First-principles data

At the GW (G0W0@PBE) level, cubic strontium titanate in Pm-3m, No. 221 shows a computed band gap of 3.31 eV. Measurements on it find a band gap of 3.27 eV (perovskite).

According to GW (G0W0@PBEsol), NiAs-type NbS in P63/mmc (+3% uniaxial strain along [1-100]) has a computed band gap of 0.00 eV.

According to hybrid DFT (HSE06), chalcopyrite ZnSnP2 in I-42d (-1% biaxial strain in the (001) plane) has a computed smallest direct gap of 1.737 eV, a median energy of the optical transitions of 5.077 eV, an energy relative to the unstrained cell of 1.721 meV/atom and a mean in-plane stress, positive in tension of -1.177 GPa. Measurements on unstrained ZnSnP2 (I-42d) find a band gap of 1.45 eV (298 K).

At the optB88-vdW level, C6H8N2 in P21/c, No. 14 (under an applied pressure of 3 GPa) shows a computed band gap of 2.24 eV.

At the DFT (PBEsol) level, Sr2BiTaO6 in C2/m, No. 12 shows a mean electron effective mass of 0.48 m_e.

According to WC, NaCuZrTe3 in Cmcm, No. 63 (remark: doubtful: it includes the strain energy of another functional's geometry) has a formation energy of -0.70 eV/atom.

At the mBJ level, W2AlInS8 in Cm, No. 8 shows a computed band gap of 0.65 eV.

According to DFT (PBEsol), ScAl2BP4 in Imm2 has a density of states within about 0.2 eV of the Fermi level of 0.252 states/eV per atom.

At the hybrid DFT (HSE06) level, Ta2Se3 in P21/m, No. 11 (+1% uniaxial deformation along [100]) shows a density of states within about 0.2 eV of the Fermi level of 0.290 states/eV per atom.

According to DFT (PBEsol), dimanganese nitride in Pnnm, No. 58 (+2% (001) biaxial strain) has a net magnetic moment of 1.27 μB/atom.

According to MACE-MPA-0+D3(BJ) (machine-learned potential), Lu3CuGeS7 in P63, No. 173 (under an applied pressure of 7.5 GPa) has a volume of 17.4 Å³/atom.

At the hybrid DFT (HSE06) level, 1T-palladium diselenide in P-3m1, No. 164 (+2% uniaxial deformation along [1-100]) shows a density of states within about 0.2 eV of the Fermi level of 0.294 states/eV per atom, a mean Fermi velocity of 5.178 10⁵ m/s, an energy relative to the unstrained cell of 2.350 meV/atom and a uniaxial stress, positive in tension of 1.873 GPa.

According to SevenNet-0 (machine-learned potential), MgCd2Zn2O5 in P1, No. 1 (-2% (001) biaxial strain) has an energy relative to the unstrained cell of 3.159 meV/atom and a mean in-plane stress, positive in tension of -1.820 GPa.

According to DFT (PBEsol), CaBi2O6 in P-31m (-1% biaxial strain in the (10-10) plane) has a volume of 14.6 Å³/atom.

At the WC level, Co3Pd in P-6m2, No. 187 shows a density of states within about 0.2 eV of the Fermi level of 0.996 states/eV per atom, a mean Fermi velocity of 2.988 10⁵ m/s, a spin polarisation near the Fermi level of -66.80 %, a largest spin moment on one atom of 1.775 μB, a magnetocrystalline anisotropy (positive for an easy axis) of 0.099 meV/atom and a magnetocrystalline anisotropy per volume (positive for an easy axis) of 1.348 MJ/m³.

At the DFT (PBEsol) level, Pb2HgSe2Cl2 in C2/m (on the lattice of Pb2HgS2Cl2) shows a computed smallest direct gap of 1.615 eV.

At the PET-MAD-S 1.6+D3(BJ) (machine-learned potential) level, ScAg2SbS4 in P2/m, No. 10 shows a formation energy of -0.88 eV/atom.

At the SevenNet-0 (machine-learned potential) level, RbSbV2O6 in I-42m (at 9 GPa) shows a volume of 11.3 Å³/atom.

According to DFT (PBEsol), La2Pt2SiGe3 in Amm2 (+3% uniaxial strain along [001], other dimensions held) has a density of states within about 0.2 eV of the Fermi level of 0.369 states/eV per atom and a uniaxial stress, positive in tension of 4.940 GPa.

According to OFR2, Ti3TaCo4Al4 in Pmm2, No. 25 (-0.5% (001) biaxial strain) has a density of states within about 0.4 eV of the Fermi level of 0.971 states/eV per atom.

At the r2SCAN+SOC level, infinite-layer LaNiO2 (under an applied pressure of 15 GPa) shows a net magnetic moment of 0.23 μB/atom.

At the DFT (PBEsol) level, Sc2O3 in Pbca (+3.6% biaxial strain in the (100) plane) (remark: doubtful: two programs disagree under PBEsol) shows an energy relative to the unstrained cell of 25.84 meV/atom.

According to DFT (PBEsol), CsGaCl3 in Pm-3m, No. 221 (initial space group: Pm-3m) has a Poisson's ratio (Hill average) of 0.298, a longitudinal speed of sound in a polycrystal of 3.885 km/s, a transverse speed of sound in a polycrystal of 2.083 km/s and an elastic Debye temperature of 232.6 K.

At the DFT (PBEsol) level, Hg2SSe in P3m1, No. 156 shows a formation energy of -0.18 eV/atom.